DFT results

Within DFT (PBE), potassium hexachlorotellurate (K2TeCl6) (Fm-3m, #225) is found to have a volume of 31.1 Å³/atom. As measured, K2TeCl6 (Fm-3m) has a volume of 28.96 Å³/atom (diffraction).
Within r2SCAN meta-GGA, ordered Sn0.5Si0.25Ge0.25O2 (Immm, #71) is found to have a volume of 10.3 Å³/atom.
CdHg2Te3 (P3m1) was studied in PET-OMAD-S (machine-learned potential), where its volume equals 34.5 Å³/atom.
Within revPBE+D3(BJ), coloradoite (mercury telluride) is found to have a volume of 34.8 Å³/atom. As measured, it has a volume of 34.01 Å³/atom (diffraction).
Within PET-OMAD-S (machine-learned potential), In3AsP2 (P4mm, #99) is found to have a volume of 21.6 Å³/atom.
Within r2SCAN meta-GGA, scandium gallium telluride (Sc6GaTe2) (P-62m, #189) is found to have a volume of 22.5 Å³/atom.
Within DFT (PBEsol), TiTaRu2 intermetallic (P4/mmm, #123) is found to have a volume of 14.8 Å³/atom.
orthorhombic barium hydride was studied in r2SCAN meta-GGA, where its volume equals 18.5 Å³/atom. Experimentally, BaH2 (Pnma) has a volume of 18.54 Å³/atom (diffraction).
CoCu intermetallic (P6_3/mmc, #194) was studied in SevenNet-0 (machine-learned potential), where its volume equals 11.4 Å³/atom.
Within rigid-ion Morse (force field), ordered MgSi0.5Ge0.5O3 (Cm, #8) is found to have a volume of 10.7 Å³/atom.
Within PET-MAD-S 1.6+D3(BJ) (machine-learned potential), K2AuP (Cmcm) is found to have a volume of 26.9 Å³/atom. Experiment gives it a volume of 27.90 Å³/atom (diffraction).
Al3PAs2 (Cc, #9) was studied in DFT (PBEsol), where its volume equals 22.1 Å³/atom.
Within DFT (PBE), CuGaAsBr (R3m) is found to have a volume of 24.3 Å³/atom.
barium tin titanium oxide (Ba2SnTiO6) (P4mm, #99) was studied in DFT (PBE), where its volume equals 14.1 Å³/atom.
ordered Cd0.75Zn0.25S0.5Se0.5 (Pmm2, #25) was studied in Stillinger-Weber (force field), where its volume equals 24.9 Å³/atom.
Within DFT (PBEsol), ordered Cd0.25Hg0.75Te (P-43m, #215) is found to have a volume of 34.5 Å³/atom.